## Cd in Al13Ga19In4N36
VASP (PBE+U) results
barrier to hole capture: 0.115 eV
luminescence energy: 2.42 eV

## Ca4P6N12Se (I-43m)
DFT (r2SCAN) results
formation energy: -1.15 eV/atom

## Ba2Rh(111) surface (Fm-3m)
r2SCAN+rVV10 results
work function: 2.18 eV

## GdHCl (R-3m)
r2SCAN+rVV10 results
net magnetic moment: 0.00 μB/atom

## KAg (R-3m)
r2SCAN+rVV10 results
formation energy: 0.10 eV/atom

## ScSn2 (I41/amd)
DFT (r2SCAN) results
density: 6.58 g/cm³
energy above competing phases: 46 meV/atom
cohesive energy: 3.94 eV/atom
states at Fermi level: 0.43 per eV per atom

## VNi2Pt7 (Pm)
DFT (r2SCAN) results
density: 17.72 g/cm³
cohesive energy: 5.60 eV/atom
states at Fermi level: 0.722 per eV per atom

## Cu2O, doped with 10^18 cm⁻³ Na, grown at 865 °C with anion share 1
Our DFT code (r2SCAN) results
log10 of the compensating charge per cm³: 16.01

## MgTiIr2Sb2 (I-42d)
DFT (r2SCAN) results
volume: 19.7 Å³/atom

## Li2URh2 (I4/mmm)
DFT (r2SCAN) results
remark: the magnetic order is undecided
net magnetic moment: 0.31 μB/atom

## Pb2TeO5(100) surface (C2/c)
r2SCAN+rVV10 results
ionization energy: 5.95 eV

## NaSiBO4 (I-4)
DFT (r2SCAN) results
formation energy: -2.72 eV/atom

## BaSrCu4Se4 (Pmn21)
r2SCAN+rVV10 results
formation energy: -1.03 eV/atom

## Cs2BeTiO4 (F-43m)
DFT (r2SCAN) results
density: 4.92 g/cm³
energy above competing phases: 44 meV/atom
cohesive energy: 5.31 eV/atom

## LuInSe2 (R-3m)
r2SCAN+rVV10 results
volume: 26.9 Å³/atom

## ilmenite sodium bismuthate(V)
hybrid DFT (HSE06) results
calculated band gap: 2.69 eV
experiment: optical gap = 2.6 eV (at an unstated temperature)

## Pt3Zn/Co/Ru(0001), 200 °C
VASP (RPBE) results
lowest exchange energy with the second layer: 0.66 eV
M-CO stretch of atop CO: 436 cm⁻¹
C-O stretch of atop CO: 2057 cm⁻¹
desorption temperature: 232 K
CO coverage: 0.00 ML

## LiAlGeSe4 (I222), (001) surface
r2SCAN+rVV10 results
ionization energy: 6.33 eV

## FeAl6 (Cmcm)
DFT (r2SCAN) results
density: 3.52 g/cm³
energy above competing phases: 1 meV/atom
cohesive energy: 3.87 eV/atom
states at Fermi level: 0.33 per eV per atom
experiment: density = 3.45 g/cm³ (orthorhombic)

## sodium chlorostannate (P-31m)
r2SCAN+rVV10 results
density-of-states mass of the electrons: 0.62 mₑ
electron mass in the lightest direction: 0.55 mₑ
electron mass in the heaviest direction: 0.71 mₑ
electrons' distance to the next band at their edge: 4.27 eV
density-of-states mass of the holes: 18.21 mₑ
hole mass in the lightest direction: 4.25 mₑ

## BaIr2Ga2 (I4/mmm)
DFT (r2SCAN) results
net magnetic moment: 0.00 μB/atom

## RuAsTe (P21/c)
r2SCAN+rVV10 results
density: 8.52 g/cm³
energy above competing phases: -51 meV/atom
cohesive energy: 4.58 eV/atom
experiment: density = 8.58 g/cm³ (arsenopyrite type, 298 K, X-ray density)

## Cs2ICl (Fm-3m)
hybrid DFT (HSE06) results
calculated band gap: 5.72 eV

## wurtzite aluminium arsenide (P63mc)
hybrid DFT (HSE06) results
calculated least direct gap: 2.56 eV
experiment: AlAs (zincblende, F-43m): smallest direct gap = 3.14 eV (300 K, transmission)

## beta-MoB (Cmcm)
r2SCAN+rVV10 results
net magnetic moment: 0.00 μB/atom

## Y3Sc4Ni2 (P-62m)
DFT (r2SCAN) results
formation energy: -0.06 eV/atom

## Ca2BeAs2 (Ibam)
hybrid DFT (HSE06) results
calculated band gap: 1.27 eV

## SrLu11Ir12 (P4/mmm)
DFT (r2SCAN) results
formation energy: -0.92 eV/atom

## AlIn3Sb4 at +0.7% strain
DFT-PBEsol results
energy above the binaries: 4.7 meV per atom

## potarite (PdHg) (P4/mmm), (101) surface
PET-MAD, on a structure that it relaxed and DFT didn't results
adsorption energy of H by a learned potential, which relaxed the structure: -0.23 eV
adsorption energy of CO by a learned potential, which relaxed the structure: -1.03 eV
adsorption energy of H less that of CO by a learned potential, which relaxed the structure: 0.80 eV

## Na2ZrI6 (R-3), Te at the I position (Te_I)
the study of a defect (r2SCAN+rVV10, against HSE06's band edges) results
defect's classical barrier to capture: 0.19 eV
defect's formation energy in mid-gap, under the growth that favours it: 1.59 eV
peak energy of the emission: 0.71 eV

## H2N–Si(NH)–Si–PH2 surface dimer under −1.9% strain
DFT-PBE results
strain and crowding energy: 1.07 eV per dimer
ionisation energy: 3.76 eV